Relaxed structures from a DFT study of anatase TiO2 (I41/amd) with Ge on 1.56% of the Ti sites (4.6×10²⁰ cm⁻³); periodic array of neutral dopants, at the undoped r2SCAN lattice

They can include metastable forms, forms that only their symmetry keeps from distorting, and reference structures, such as a clean host or a free molecule. Many lattices were held, and may come from another functional.

A doped cell (1 Ge, 128 O and 63 Ti atoms), relaxed in r2SCAN on the undoped crystal's lattice:
192
Lattice="-7.5551 -7.5551 9.58 -7.5551 7.5551 -9.58 7.5551 -7.5551 -9.58" pbc="T T T"
O -0.028 -0.944 -16.002
Ti -1.89 -0.944 -15.572
O -1.89 -2.833 -15.16
O 1.878 -2.828 -15.164
O -1.89 0.945 -15.16
O -1.915 -0.944 -13.594
Ti -1.888 -2.835 -13.172
Ti 1.897 -2.825 -13.172
Ti -1.888 0.946 -13.172
O -3.778 -2.842 -12.764
O 0.002 -2.822 -12.765
O -3.778 0.953 -12.764
O -5.667 -2.829 -11.185
O -1.888 -2.829 -11.185
O 1.894 -2.844 -11.181
O -5.667 0.94 -11.185
O -1.888 0.94 -11.185
O -5.666 4.722 -11.186
Ti 0.001 -6.606 -10.779
Ti 3.778 -6.612 -10.773
Ti -3.778 -2.833 -10.778
Ti 0.002 -2.832 -10.779
Ti -3.778 0.944 -10.778
O -3.778 -4.722 -10.37
O 0 -4.72 -10.372
O -3.778 -0.944 -10.37
O 0.009 -0.944 -10.371
O -3.778 2.833 -10.37
O 3.778 -4.75 -10.343
O -7.552 -6.607 -8.796
O -3.778 -6.611 -8.791
O -0.003 -6.607 -8.796
O -7.553 -2.832 -8.791
O -3.778 -2.833 -8.79
O -0.002 -2.832 -8.791
O -7.553 0.943 -8.791
O -3.778 0.944 -8.79
O -7.552 4.718 -8.796
O 3.778 -6.639 -8.747
Ti 3.778 -4.76 -8.363
Ti -7.554 -4.721 -8.382
Ti -3.778 -4.721 -8.382
Ti -0.001 -4.721 -8.382
Ti -7.554 -0.944 -8.383
Ti -3.778 -0.944 -8.382
Ti -0.001 -0.944 -8.383
Ti -7.554 2.832 -8.382
Ti -3.778 2.832 -8.382
Ti -7.593 6.611 -8.402
O -5.672 -8.499 -7.977
O -1.883 -8.499 -7.977
O 1.917 -8.499 -8.018
O 5.638 -8.499 -8.018
O -5.665 -4.72 -7.974
O -1.89 -4.72 -7.974
O 1.885 -4.719 -7.969
O -5.666 -0.944 -7.975
O -1.889 -0.944 -7.975
O -5.665 2.831 -7.974
O 3.778 -8.499 -6.492
O -3.778 -8.499 -6.395
O 0.028 -8.499 -6.422
O -7.553 -4.722 -6.393
O -3.778 -4.731 -6.394
O -0.002 -4.722 -6.393
O 3.778 -4.727 -6.386
O -7.555 -0.944 -6.395
O -3.778 -0.944 -6.395
O 0 -0.944 -6.395
O -7.553 2.833 -6.393
O -3.778 2.842 -6.394
Ti -5.671 -8.499 -6.013
Ti -1.884 -8.499 -6.013
Ti 1.89 -8.499 -5.992
Ti -9.439 -4.723 -5.986
Ti -5.665 -4.724 -5.986
Ti -1.89 -4.724 -5.986
Ti 1.884 -4.723 -5.986
Ti -9.443 -0.944 -5.987
Ti -5.666 -0.944 -5.987
Ti -1.889 -0.944 -5.987
Ti -9.439 2.834 -5.986
Ti -5.665 2.836 -5.986
O -1.878 -10.383 -5.584
O 1.89 -10.388 -5.58
O -5.677 -6.616 -5.584
O -1.878 -6.616 -5.584
O 1.89 -6.61 -5.58
O -9.444 -2.833 -5.579
O -5.662 -2.834 -5.58
O -1.893 -2.834 -5.58
O 1.889 -2.833 -5.579
O -9.444 0.944 -5.578
O -5.662 0.946 -5.58
O -1.893 0.946 -5.58
O -5.663 -8.499 -4.006
O -1.892 -8.499 -4.006
O 1.915 -8.499 -4.014
O -9.439 -4.723 -3.997
O -5.655 -4.724 -4
O -1.9 -4.724 -4
O 1.884 -4.723 -3.997
O -9.441 -0.944 -3.998
O -5.675 -0.944 -4.001
O -1.88 -0.944 -4.001
O -9.439 2.834 -3.997
O -5.655 2.835 -4
Ti -1.897 -10.38 -3.592
Ti 1.888 -10.39 -3.592
Ti -5.658 -6.619 -3.592
Ti -1.897 -6.619 -3.592
Ti 1.888 -6.609 -3.592
Ti -9.444 -2.833 -3.592
Ti -5.668 -2.834 -3.593
Ti -1.887 -2.834 -3.593
Ti 1.889 -2.833 -3.592
Ti -9.444 0.944 -3.592
Ti -5.668 0.945 -3.593
Ti -1.887 0.945 -3.593
O -3.778 -10.385 -3.179
O -0.002 -10.377 -3.185
O -7.553 -6.622 -3.185
O -3.778 -6.614 -3.179
O -0.002 -6.622 -3.185
O -11.333 -2.836 -3.187
O -7.554 -2.838 -3.188
O -3.778 -2.807 -3.171
O -0.001 -2.838 -3.188
O -11.333 0.947 -3.187
O -7.554 0.95 -3.188
O -3.778 0.918 -3.171
O -1.894 -10.399 -1.601
O -5.661 -6.6 -1.601
O -1.894 -6.6 -1.601
O -9.444 -2.833 -1.606
O -5.667 -2.831 -1.605
O -1.888 -2.831 -1.605
O -13.221 0.944 -1.606
O -9.444 0.944 -1.606
O -5.667 0.943 -1.605
O -1.889 0.943 -1.605
Ti -0.001 -14.161 -1.199
Ti -3.778 -10.393 -1.172
Ti -0.002 -10.387 -1.199
Ti -7.553 -6.612 -1.199
Ti -3.778 -6.606 -1.172
Ti -0.002 -6.612 -1.199
Ti -11.333 -2.834 -1.198
Ti -7.554 -2.838 -1.199
Ti -3.778 -2.832 -1.193
Ti -0.001 -2.838 -1.199
Ti -11.333 0.946 -1.198
O 0 -12.275 -0.792
O -3.778 -8.499 -0.79
O -0.009 -8.499 -0.791
O -7.555 -4.724 -0.792
O -3.778 -4.693 -0.763
O 0 -4.724 -0.792
O -11.333 -0.944 -0.791
O -7.55 -0.944 -0.799
O -0.005 -0.944 -0.799
O -3.778 -0.944 -0.693
O -3.778 -10.394 0.792
O -7.557 -6.612 0.789
O -3.778 -6.605 0.792
O -11.333 -2.833 0.789
O -7.558 -2.837 0.784
O -3.778 -2.805 0.833
Ti -3.778 -8.499 1.201
Ti -7.556 -4.723 1.197
Ti -3.778 -4.684 1.217
Ti -11.333 -0.944 1.194
Ti -7.517 -0.944 1.178
Ge -3.778 -0.944 1.197
O -1.885 -12.274 1.611
O -5.666 -8.499 1.606
O -1.889 -8.499 1.606
O -9.445 -4.724 1.606
O -5.67 -4.725 1.611
O -1.885 -4.725 1.611
O -3.778 -8.499 3.186
O -7.557 -4.722 3.187
O -3.778 -4.717 3.194
Ti -5.667 -8.499 3.593
Ti -9.445 -4.719 3.594
Ti -5.671 -4.721 3.594
O -5.666 -6.611 4.001
O -5.669 -8.499 5.582
O -9.455 -4.72 5.58
O -5.671 -4.721 5.583
Ti -5.666 -6.611 5.987
O -7.556 -6.606 6.392
